Calculated properties

cubic U4Ru7As6 (space group Im-3m) by DFT (r2SCAN) => maximum local magnetic moment 1.93 Bohr magnetons, spontaneous magnetization 0.00 T, magnitude of the spin polarization at the Fermi level 0.0 %, energy change from FM to the most stable non-FM ordering -6 meV per magnetic atom
CoNiBe2 (space group F-43m) by DFT (r2SCAN) => maximum local magnetic moment 1.62 Bohr magnetons, spontaneous magnetization 0.00 T, magnitude of the spin polarization at the Fermi level 0.0 %, energy change from FM to the most stable non-FM ordering -17 meV per magnetic atom
hexagonal YNi3Pt2 (space group P6/mmm) by DFT (r2SCAN) => maximum local magnetic moment 0.65 Bohr magnetons, spontaneous magnetization 0.24 T, magnitude of the spin polarization at the Fermi level 50 %, energy change from FM to the most stable non-FM ordering 24 meV per magnetic atom
NbFe3B2 (space group P6/mmm) by DFT (PBE) => maximum local magnetic moment 0.92 Bohr magnetons, spontaneous magnetization 0.52 T
monoclinic Ba4Fe3TiO12 (space group Cm) by r2SCANh => maximum local magnetic moment 3.14 Bohr magnetons, spontaneous magnetization 0.00 T
tetragonal ScHfW6N2 (space group P4mm) by DFT (r2SCAN) (remark: the magnetic order is undecided) => maximum local magnetic moment 0.12 Bohr magnetons, spontaneous magnetization 0.04 T, magnitude of the spin polarization at the Fermi level 2 %, energy change from FM to the most stable non-FM ordering 0.0 meV per magnetic atom
orthorhombic MnFeTe2 (space group Pccm) by r2SCAN+rVV10 => maximum local magnetic moment 4.14 Bohr magnetons, spontaneous magnetization 0.00 T, energy change from FM to the most stable non-FM ordering -307 meV per magnetic atom
LiEu2SbO6 (space group R3) by DFT (r2SCAN) => maximum local magnetic moment 5.97 Bohr magnetons, spontaneous magnetization 1.12 T
Ra3BaCo4O12 (space group Pmm2) by DFT (r2SCAN) (remark: the magnetic order is undecided) => maximum local magnetic moment 0.76 Bohr magnetons, spontaneous magnetization 0.17 T, magnitude of the spin polarization at the Fermi level 100 %, energy change from FM to the most stable non-FM ordering 3 meV per magnetic atom
U2Ru2Sn (space group P4/mbm) by DFT (r2SCAN) => maximum local magnetic moment 1.65 Bohr magnetons, magnitude of the spin polarization at the Fermi level 48 %
spinel zinc ferrite (space group Fd-3m) by DFT (r2SCAN) => maximum local magnetic moment 3.90 Bohr magnetons, spontaneous magnetization 0.00 T, energy change from FM to the most stable non-FM ordering -34 meV per magnetic atom; vs experiment: ordered moment 3 μB (single crystal, for Fe, 6 K, single-crystal neutron diffraction); ZnFe2O4 (spinel, Fd-3m): saturation magnetisation 0.088 T (film, nanostructure, sputtered, annealed 500 C in air, nanocrystalline, residual cation disorder, field in plane)
double perovskite Ba2CaReO6 (space group Fm-3m) by DFT (r2SCAN) => maximum local magnetic moment 0.45 Bohr magnetons, spontaneous magnetization 0.08 T, magnitude of the spin polarization at the Fermi level 99 %, energy change from FM to the most stable non-FM ordering 9 meV per magnetic atom
tetragonal MgMnGe (space group P4/nmm) by DFT (r2SCAN) => maximum local magnetic moment 3.58 Bohr magnetons, spontaneous magnetization 0.00 T, magnitude of the spin polarization at the Fermi level 0.0 %, energy change from FM to the most stable non-FM ordering -149.7 meV per magnetic atom; vs experiment: ordered moment 2.9 μB (powder, for Mn, 2 K, neutron diffraction)
cubic perovskite strontium cobaltite by r2SCAN+U => maximum local magnetic moment 2.46 Bohr magnetons, spontaneous magnetization 0.61 T, magnitude of the spin polarization at the Fermi level 1 %; vs experiment: ordered moment 2.5 μB (cubic perovskite, single crystal, for Co, high-pressure synthesis), saturation moment per atom 0.5 μB (cubic perovskite)
monoclinic cobalt trifluoride (space group C2) by r2SCAN+U => maximum local magnetic moment 3.11 Bohr magnetons, spontaneous magnetization 0.17 T, energy change from FM to the most stable non-FM ordering -121 meV per magnetic atom; vs experiment: CoF3 (rhombohedral VF3 type, R-3c): ordered moment 4.4 μB (for Co, neutron diffraction)
orthorhombic Ba3FeOsO7 (space group Amm2) by r2SCAN+U (remark: the magnetic order is undecided) => maximum local magnetic moment 3.78 Bohr magnetons, spontaneous magnetization 0.11 T, energy change from FM to the most stable non-FM ordering -104 meV per magnetic atom